Calculated properties

strontium- and germanium-codoped wurtzite AlN, with 8.33% and 8.33% of cation sites occupied, respectively (0 GPa, Al40Sr4Ge4N48 quasirandom supercell, single configuration) was studied in LDA (remark: the same calculation in HSE06 missed its lab check), where its calculated VBM–CBM gap (counting any defect levels) equals 2.4 eV. tetragonal Hf0.5Zr0.5O2 (P42/nmc) (polar-phase (101) in-plane lattice, ε_∥ = +2%, this phase in its lowest-energy epitaxial orientation, single quasirandom Hf16Zr16O64 supercell) was studied in r²SCAN+rVV10 (remark: the tetragonal cell is distorted, and is tetragonal only on average), where its mean net Bader charge of Hf equals 2.73 e, its mean net Bader charge of Zr equals 2.70 e and its mean net Bader charge of O equals -1.36 e. the gas-phase reaction GaMe2(CF3) → GaMe(CF3) + Me was studied in r²SCAN-D4//PBE0-D3(BJ) (remark: not checked against measurements), where its BDE_298 equals 296.7 kJ/mol. Within r²SCAN with semicore states, an O atom (bonded to 2 In and 1 Ga at 1.83 to 2.13 Å) in amorphous InGaZnO4 of low density (4.75 g/cm³) (defect-free, quenched sample 1) (remark: such values missed their lab check; a learned potential made the glass) is found to have a ¹⁷O quadrupolar coupling constant C_Q of 5.93 MHz. Within r²SCAN+rVV10//rev-vdW-DF2, CH3CHCH3(a) → CH3CCH3(a) + H(a) on CoSi(100)-Co/Si (remark: the same calculation in rev-vdW-DF2 missed its lab check; the slab's lower magnetic state isn't used) is found to have an activation barrier relative to the adsorbed reactant of 0.56 eV. Within PBEsol, AlZr2 [I4/mcm, no. 140] is found to have an a of 6.7804 angstrom and a cell parameter along the c axis of 5.3187 angstrom. Experiment gives it a = 6.854, c = 5.501 Å (powder, X-ray diffraction). Within HSE06 on r²SCAN+rVV10 geometries, AbA-BcB-AbA-stacked 3-layer WSe2 (atomic planes listed from the bottom, A/B/C for anions and a/b/c for cations) (remark: not checked against measurements) is found to have an average electrostatic potential at the atoms of layer 2 relative to those of layer 1 (layers numbered from the bottom) of -35.8 mV and an average electrostatic potential at the atoms of layer 3 relative to those of layer 2 (layers numbered from the bottom) of 35.8 mV. Within r2SCAN, carbon substituted for silicon at the coincidence interface between silicon-terminated CoSi2(111) and ruthenium (0001) (1 solute per 0.86 nm², 7:13 surface unit cell match, twist angle 5.2°, Ru strain 2% and 2%) (remark: not checked against measurements; an idealized interface, with no sites tried inside the Ru; the solute relaxes over 1 Å off that site) is found to have a ΔE_seg for the lowest-energy segregation site, bulk CoSi2 substitutional reference (negative = attractive) of -1.28 eV. Within r²SCAN + spin-orbit coupling + Boltzmann transport with a constant mean free path, AlAuLa [Pnma, no. 62] (crystal structure from r²SCAN, cell edges b, c, a in order of increasing length) (remark: not checked against measurements) is found to have an orbital MR (B ⊥ I, Bλ = 100 T nm, three-axis average) of 3.8 %, an orbital MR (B ⊥ I, Bλ = 1000 T nm, three-axis average) of 89 %, a longitudinal orbital MR (three-axis average, field × mean free path = 100 T nm) of 1.2 % and a longitudinal orbital MR (three-axis average, field × mean free path = 1000 T nm) of 20 %. Within PBEsol, LaAlO3 perovskite ((001) film, -3% epitaxial strain, I4/mcm structure) (remark: not checked against measurements) is found to have a strain-induced energy change ΔE from the zero-stress state of 102.7 meV per formula unit and an average in-plane normal stress (positive in tension) of -11.6 GPa. Within rev-vdW-DF2, cyclo[CCHCH(O)CHCHCH]* → cyclo[CCCH(O)CHCHCH]* + H* on Mo(110) (remark: not checked against measurements) is found to have a ΔE_rxn (species adsorbed separately) of -0.09 eV. An In atom (bonded to 6 O; 3.97 Å from the defect) at an O vacancy (charge +2; the missing O was bonded to 3 In and 1 Zn; nearest metals In at 2.2 Å, In at 2.6 Å, Zn at 2.7 Å, In at 2.7 Å and In at 3.3 Å) in amorphous oxide with a metal composition of In:Ga:Zn = 2:1:1 was studied in LAK on r²SCAN geometries (remark: such values missed their lab check, which had only other elements; a learned potential made the glass; includes a lasting rearrangement of the glass), where its ¹¹⁵In nuclear quadrupole coupling constant (C_Q) equals -275 MHz. The reaction O-H* + Ru(EtCp)2 → O-Ru(EtCp)* + EtCpH (Ru(EtCp)2 = bis(ethylcyclopentadienyl)ruthenium) at a full inhibitor layer of benzotriazole (bound by benzotriazole + OH* → C6H4N3* + H2O; 2.1 per nm²), less one molecule per cell, on a-SiO2 slab with 4.1 surface OH per nm² (10 Pa gas pressure, 1.45 nm² cell) was studied in transition-state theory on ωB97M-V//r²SCAN+rVV10 (remark: not checked against measurements; one patch of a glass that a learned potential made; the reference layer relaxed to a lower form; the slab has a lower form; with estimated vibrations), where its Arrhenius activation energy at 250 °C, relative to the adsorbed state equals 1.93 eV, its log10(k/s⁻¹) from the adsorbed state at 250 °C equals -4.9, its log10 of the rate constant of the reverse reaction in s⁻¹ at 250 °C equals 6.4, its activation energy from the local Arrhenius slope for gaseous product desorption at 250 °C equals 1.20 eV, its lg(k_des/s⁻¹) for gaseous product desorption, T = 250 °C equals 3.6 and its log₁₀ of the forward reaction rate per surface site (s⁻¹) at 250 °C, back reaction ignored equals -10.4. An H atom (neighbours In at 1.82 Å (which has 4 O), In at 1.87 Å (5 O), Zn at 2.20 Å (4 O); nearest O at 2.36 and 2.46 Å) at interstitial H (charge -1; as H on metal; nearest metals In at 1.8 Å, In at 1.9 Å, Zn at 2.2 Å, Zn at 2.9 Å and Zn at 3.2 Å) in amorphous oxide with a metal composition of In:Ga:Zn = 1:1:2 was studied in HSE06 on r²SCAN geometries (remark: such values missed their lab check, which had only other elements; a learned potential made the glass; usually not the lowest form at this charge; includes a lasting rearrangement of the glass), where its electric quadrupole coupling constant C_Q of the ²H nucleus equals 0.072 MHz and its electric-field-gradient (EFG) asymmetry η equals 0.37. The reaction Si-H* + Mo(MeCp)(CO)2(NO) → Si-Mo(CO)2(NO)* + MeCpH (Mo(MeCp)(CO)2(NO) = dicarbonyl(methylcyclopentadienyl)(nitrosyl)molybdenum) on Si(100)-2×1:H, with a single H on every dimer atom (1.18 nm² periodic slab model) was studied in optB88-vdW//r²SCAN+rVV10 (remark: r2SCAN+rVV10 missed its lab check on barriers), where its activation barrier relative to the adsorbed state equals 2.07 eV and its ΔE‡ relative to the separated reactants equals 1.34 eV. a pair of neutral As and Sb atoms in vacuum (lowest potential curve found, separated-atom asymptote set to zero) was studied in scalar-relativistic LDA (remark: not checked against measurements), where its interaction potential at an internuclear distance of 0.7 Å equals 813.0 eV, its interaction potential at an internuclear distance of 0.8 Å equals 495.1 eV, its interaction potential at an internuclear distance of 0.9 Å equals 300.9 eV, its interaction potential at an internuclear distance of 1 Å equals 185.5 eV, its interaction potential at an internuclear distance of 1.1 Å equals 116.8 eV and its interaction potential at an internuclear distance of 1.2 Å equals 74.67 eV. An In atom (bonded to 6 O; to 5 O without the defect; 2.85 Å from the defect) at interstitial H (charge -1; as a hydroxyl; nearest metals Zn at 2.5 Å, Zn at 2.6 Å, Zn at 2.6 Å, In at 2.9 Å and In at 2.9 Å) in amorphous oxide with a metal composition of In:Ga:Zn = 5:1:3 was studied in r2SCAN (remark: such values missed their lab check, which had only other elements; a learned potential made the glass; metals trap two of the electrons, and in HSE06 such forms are almost never as stable as charge +1; includes a lasting rearrangement of the glass), where its ¹¹⁵In nuclear quadrupole coupling constant (C_Q) equals -244 MHz and its electric-field-gradient (EFG) asymmetry η equals 0.75. Within ωB97M-V/C-PCM//B3LYP-D4, the aqueous cleavage of the Si-O bond of SiH(OH)2-OSiH3 (a cluster model of hydrogen silsesquioxane) by water (helped by H3PO4) (3 additional explicit H₂O, etchant at 1 mol L⁻¹, associative reaction path) (remark: this method missed its lab check) is found to have a Gibbs free energy of the reactant complex relative to the separated reactants at 25 °C of 10.8 kJ/mol, a Gibbs free energy of the first intermediate (adduct) relative to the separated reactants at 25 °C of 57.1 kJ/mol, a Gibbs energy ΔG of the 2nd intermediate (addition complex) relative to the infinitely separated reactants at 25 °C of 83.7 kJ/mol and a G_rel of the product complex (25 °C, reference: infinitely separated reactants) of 33.5 kJ/mol. Within LDA, polar orthorhombic (Pca21) Hf0.5Zr0.5O2 with Ba on 6.25% of the cation sites and compensating vacancies on 3.12% of the O sites ((001) film at +2% biaxial strain, one quasi-random Hf15Zr15Ba2O62 cell) (remark: not checked against measurements) is found to have a calculated VBM–CBM gap (counting any defect levels) of 3.6 eV. Within r²SCAN ΔSCF on r²SCAN+rVV10 geometries, a Cl atom (bonded to Si of the surface) of reacted HCl (split into Cl (on Si) and H (on Ge)) on pristine Si0.5Ge0.5(100) with buckled dimers in a p(2×2) arrangement (at a coverage of 0.82/nm²) (remark: not checked against measurements; one random arrangement of the alloy; other products may be lower) is found to have a Cl 2p3/2 XPS chemical shift referenced to the Cl atom bonded to H in the free HCl molecule of -3.50 eV, a Cl 2p3/2 initial-state shift vs. H-bound Cl in HCl(g) of -0.22 eV and a screening term in ΔE_B(Cl 2p3/2) relative to H-bound Cl in HCl(g) of -3.28 eV. the aqueous cleavage of the Si-O bond of Si(OH)-O at a corner of the prism Si6O9, on the edge between its two triangles, whose other corners bear H (a cluster model of SiO2) by HF (3 further explicit waters, etchant at 1 mol/L, associative path) was studied in PBE0-D3(BJ)/SMD//B3LYP-D4 (remark: this method missed its lab check), where its G_rel of the product complex (25 °C, reference: infinitely separated reactants) equals 8.5 kJ/mol. Within r²SCAN + Kubo-Greenwood on PBEsol geometries, nickel atoms randomly occupying aluminum lattice sites in Al3Ni2 [P-3m1, no. 164] (6.0 defects per 100 lattice sites, i.e. 10% of the Al sublattice, static lattice, directionally averaged) (remark: not checked against measurements) is found to have a residual (zero-temperature) resistivity of 57.2 μΩ cm and a ρ_res/c (c = defect concentration) of 9.5 μΩ cm per % of sites. the oxidative reaction of CH3C(O)OOH with the Si–Si linkage of the silicon model cluster Si(SiH3)2(OH)–SiH3 in aqueous medium (concerted oxidation pathway, an alternative to the lowest one located, 3 additional explicit waters, etchant concentration 1 mol/L) was studied in ωB97M-V/SMD//B3LYP-D4 (remark: this method missed its lab check), where its ΔG‡ at 25 °C (maximum rise in G from the reactants or any prior minimum) equals 98.1 kJ/mol. gaseous In(C9H19N2)2Cl (C9H19N2 has SMILES CCC(=NC(C)C)[N-]C(C)C) (from the crystal with space group C2/c, 2 formula units per primitive cell, hypothetical packing copied from the Al analogue) was studied in rev-vdW-DF2, where its total dipole moment equals 5.48 D, its ⟨In–Cl⟩ equals 2.404 angstrom and its ⟨In–N⟩ equals 2.239 angstrom. The reaction O-H* + MoO2Cl2 → O-MoO2Cl* + HCl at a full inhibitor layer of HCOOH (bound by HCOOH + OH* → CHO2* + H2O; 4.5 per nm²), less one molecule per cell, on amorphous Al2O3 with 7.2 OH per nm² (1.11 nm² cell, gas at 10 Pa) was studied in transition-state theory on optB88-vdW//r²SCAN+rVV10 (remark: not checked against measurements; one patch of a glass that a learned potential made; the slab has a lower form; with estimated vibrations), where its activation energy from the local Arrhenius slope for gaseous product desorption at 400 °C equals 0.39 eV and its lg(k_des/s⁻¹) for gaseous product desorption, T = 400 °C equals 12.1. Within HISS, an O dangling bond (backed by two Hf) with Cl in place of the O near the interface of amorphous HfO2 on monolayer WSe2 (1.5 Å into the amorphous HfO2 from interface 1) (remark: one site in one model; not checked against measurements) is found to have a passivation reaction energy (negative if exothermic) exchanging atoms with Cl2 molecules and O2 molecules (Fermi level at mid-gap of monolayer WSe2) of 1.52 eV. Within r²SCAN + T-matrix and Boltzmann transport, Li in an interstitial position in zincblende InAs (charge state +1, free-carrier scattering neglected, defect concentration 1 × 10²⁰ cm⁻³) (remark: this method missed its lab check on dopants that give free carriers; the defect's scattering is probably a little low; the host's gap nearly or wholly closes in this functional) is found to have a phonon thermal conductivity at 300 K including only the defect's force-constant perturbation and not its mass of 19.9 W/mK. the gas-phase ion-pair formation e⁻ + Ni(CO)(CNMe) → Ni(CO)⁺ + CNMe⁻ (as loosely held pieces) + e⁻ (CNMe: methyl isocyanide) was studied in PBE0-D3(BJ)//ωB97X-D3(BJ) (remark: not checked against measurements; the double hybrid and the other functionals disagree), where its thermodynamic energy threshold E_thr at 0 K equals 9.75 eV. Within optB88-vdW//r²SCAN+rVV10, the reaction N-H* + Ru(tmm)(CO)3 → N-Ru(CO)3(tmm·H)* (Ru(tmm)(CO)3 = tricarbonyl(trimethylenemethane)ruthenium) at a full inhibitor layer of benzotriazole (bound by benzotriazole + NH2* → C6H4N3* + NH3; 3.4 per nm²) on a-Si3N4 surface bearing 4.3 NH2 groups and 4.3 NH groups per nm² (1.16 nm² periodic slab model) (remark: not checked against measurements; a higher saddle may lie on the way; from a constrained structure, not a true saddle; its edge-sharing tetrahedra may be unusually reactive; one patch of a glass that a learned potential made; the slab has a lower form; the true top may be higher) is found to have a ΔE‡ relative to the separated reactants of 2.08 eV, an activation barrier relative to the adsorbed state of 2.87 eV and a shift of the transition-state energy by the inhibitor, inhibited less uninhibited surface, each at its best site of 1.95 eV. Ru2B3 [P63/mmc, no. 194] (no grain boundaries, completely diffuse surface scattering, orientation average) was studied in r²SCAN + spin-orbit coupling + a Boltzmann size-effect model (remark: not checked against measurements; its bulk resistivity comes from a calculation that missed its lab check), where its 295 K resistivity of a square nanowire, 5 nm × 5 nm cross-section equals 38.2 μΩ cm, its 295 K resistivity of a square nanowire, 10 nm × 10 nm cross-section equals 21.9 μΩ cm, its 295 K resistivity of a square nanowire, 20 nm × 20 nm cross-section equals 13.6 μΩ cm and its 295 K resistivity of a square nanowire, 50 nm × 50 nm cross-section equals 8.65 μΩ cm. Within B2GP-PLYP-D3(BJ)//ωB97X-D3(BJ), the process CrH2(g) + e⁻ → CrH(g) + H⁺(g) + 2e⁻ (remark: not checked against measurements) is found to have a thermodynamic energy threshold E_thr at 0 K of 15.52 eV. Within harmonic transition-state theory on RPBE//rev-vdW-DF2, C6* (chain) → CCCC* + C2* on Al/Sc-terminated Al3Sc(111) (chain-C6: a chain of bare carbon atoms) (remark: the surface itself rearranges) is found to have a log₁₀(k_−1/s⁻¹), reverse step, per site with θ = 1 for each reacting adsorbate, T = 300 °C of 1.5.